Calculated properties

According to vdW-DF2, RuO₂ (ruthenium(IV) oxide) in P4₂/mnm, tetragonal has a spin moment of Ru of 0.00 μB. As measured, IrCr3 (Pm-3n) has a Debye temperature of 449 K (A15). According to r2SCAN, IrCr₃ in Pm3̄n, cubic has a longitudinal speed of sound of 5.34 km/s, a transverse speed of sound of 3.12 km/s and a Debye temperature of 436 K. As measured, BiI3 (R-3) has a = 7.519, c = 20.721 Å (single crystal, 298 K). According to BLYP, rhombohedral bismuth iodide (remark: it relaxed far from the starting structure) has a lattice constant a of 8.132 Å and a lattice constant c of 37.378 Å. When ZrB2 (P6/mmm) is measured, the bulk modulus is 215 GPa (AlB2 type). According to r²SCAN0, AlB2-type zirconium diboride in P6/mmm, hexagonal has a bulk modulus of 255 GPa. In the lab, MnI2 (P-3m1) shows a band gap of 4.4 eV (film, 1 layer, scanning tunnelling microscopy and spectroscopy). At the HSE06+D3 level, CdI2-type manganese iodide (remark: D3 may have made this false) shows a calculated band gap of 3.54 eV. In the lab, SrFe2As2 (I4/mmm) shows a = 3.929, c = 12.317 Å. At the MS2 level, SrFe₂As₂ (Sr-122) in I4/mmm, tetragonal shows a lattice constant a of 3.931 Å and a lattice constant c of 12.442 Å. In the lab, ZnCr2O4 (Fd-3m) shows a highest zone-centre phonon of 688 cm⁻¹ (cubic spinel, single crystal, 300 K, Raman scattering). According to B3LYP, ZnCr2O4 in Fd-3m (remark: without LO-TO splitting) has a top optical phonon of 682 cm⁻¹. In the lab, MgF2 (P42/mnm) shows a band gap of 12.4 eV (reflectance). According to HSE06, rutile MgF2 in P42/mnm has a calculated band gap of 9.39 eV. At the PET-OMat (a learned potential that was trained on PBE), at its own relaxed structure and not DFT's level, B20 RuGe in P213 shows an energy of formation of -0.25 eV per atom. According to PBE+D3, BaCoF4 in Cmc21 has a calculated band gap of 0.74 eV. At the MS2 level, B2 ScAl in Pm-3m shows a volume of 18.8 Å³ per atom. In experiments on AgI (F-43m), the volume is 34.31 Å³/atom (diffraction). According to revPBE+D3, AgI in F-43m has a volume of 34.0 Å³ per atom. According to BLYP, cubic RbBH4 in F-43m has a volume of 15.3 Å³ per atom. At the PBEsol-1/2 level, Cd₄P₂I₃ in Pbca, orthorhombic (lattice parameters and atomic positions from r2SCAN+rVV10) shows a calculated band gap of 2.00 eV. Experiment gives Sm2O3 (C2/m) a = 14.16, b = 3.621, c = 8.84 Å (powder X-ray diffraction, on the paper's own axes). According to RPBE, monoclinic samaria has a lattice constant a of 14.584 Å, a lattice constant b of 3.650 Å, a lattice constant c of 8.992 Å and a cell angle β of 100.55 degrees. According to BLYP, CsCl-type ammonium chloride in P4̄3m, cubic has an isotropic shear modulus of 9.18 GPa, an isotropic Young's modulus of 23.8 GPa, an isotropic Poisson's ratio of 0.295, an elastic constant C11 of 39.9 GPa, an elastic constant C12 of 9.0 GPa and an elastic constant C13 of 9.0 GPa. According to r2SCAN, cubic magnesium germanide has a cohesive energy of 2.79 eV per atom. Experimentally, SnSr2Se5 (P21212) has a volume of 26.77 Å³/atom (293 K, diffraction). At the vdW-DF2 level, SnSr₂Se₅ in P2₁2₁2, orthorhombic shows a volume of 30.2 Å³ per atom. In experiments on As2S3 (phase not stated), the smallest direct gap is 2.8 eV (single crystal, absorption). At the BLYP level, orpiment (arsenic(III) sulfide) shows a calculated least direct gap of 2.37 eV. In the lab, MnSiO3 (P21/c) shows a bulk modulus of 102 GPa (clinopyroxene P21/c). According to LAK, MnSiO3 in P21/c has a bulk modulus of 80 GPa. According to PBE, Tl2CeP2S7 in P21/c has a net moment of 0.08 μB per atom. As measured, AgYbGe (P-62m) has an ordered moment of 1.62 μB (for Yb, neutron diffraction). At the optB88-vdW level, AgYbGe in P6̄2m, hexagonal shows a spin moment of Yb of 0.00 μB. In the lab, TlSe (I4/mcm) shows a formation enthalpy of -14.65 kcal/mol (298 K). At the r²SCAN+D4 level, tetragonal thallium monoselenide shows an energy of formation of -0.38 eV per atom. According to G₀W₀@r²SCAN, tetragonal magnesium hydride (geometry optimized with r2SCAN) has a calculated band gap of 6.35 eV. According to r²SCANh, Na2In2GeSe6 in Cc has a lattice constant a of 12.712 Å, a lattice constant b of 8.259 Å, a lattice constant c of 12.921 Å and a cell angle β of 108.50 degrees. According to rVV10, chalcopyrite silver aluminium sulfide has an energy of formation of -0.82 eV per atom. According to r2SCAN, BaKB₅O₉ in P2₁/c, monoclinic has an energy of formation of -2.74 eV per atom. According to PBE+D3, HoPO4 in I41/amd (remark: the highest polar mode's) has a TO phonon at Γ of 1029 cm⁻¹. According to PBE0, monoclinic indium tantalate has an elastic constant C33 of 321 GPa, an elastic constant C44 of 82.0 GPa and an elastic constant C66 of 74.7 GPa. In experiments on CrNaSi2O6 (C2/c), the bulk modulus is 127.5 GPa (single crystal, single-crystal X-ray P-V data to 9.28 GPa). According to revPBE+D3, CrNaSi₂O₆ in C2/c, monoclinic has a bulk modulus of 120 GPa. Experiment gives P4O10 (R3c) a formation enthalpy of -2984 kJ/mol (hexagonal, 298 K). According to vdW-DF3-opt2, hexagonal tetraphosphorus decaoxide in R3c, rhombohedral has an energy of formation of -2.00 eV per atom. When Mn2O3 (Pbca) is measured, the volume is 10.43 Å³/atom (diffraction). According to PBE+D3, Mn2O3 in Pbca (remark: D3 may have made this false) has a volume of 10.4 Å³ per atom.